crystal; space group; lab value; theory; remark; V/N [Å³ per atom]
AlCu5; P2/m; -; EAM (force field); -; 12.1
AlBN2; Cm; -; PET-MAD-S 1.6 (machine-learned potential); -; 8.7
Hg2ZnSeTe2; Imm2; -; PET-MAD-S 1.6 (machine-learned potential); -; 31.0
PbSr2Cs3Cl9; P-3m1; -; DFT (r2SCAN); -; 36.6
B19 PdTi; Pmma; PdTi (Pm-3m): volume = 16.08 Å³/atom (diffraction); SevenNet-l3i5 (machine-learned potential); -; 15.8
PtGa4; Ccce; -; PET-OMat-S (machine-learned potential); doubtful: it relaxed to a cell whose proportions differ from the given one's by over 8%; 19.2
Zn2Cd2S3Te; Pm; -; DFT (r2SCAN); -; 24.6
Al9NbTa2; C2/m; -; DFT-LDA; -; 15.3
delafossite AgInO2; R-3m; volume = 14.63 Å³/atom (diffraction); DFT (PBE); -; 15.3
α-Ge; -; volume = 22.64 Å³/atom (298 K, diffraction); DFT (PBE); -; 23.9
TiZrHf2O8; I-4; -; WC; -; 10.8
rock-salt AlP; Fm-3m; -; GFN1-xTB (tight binding); -; 17.3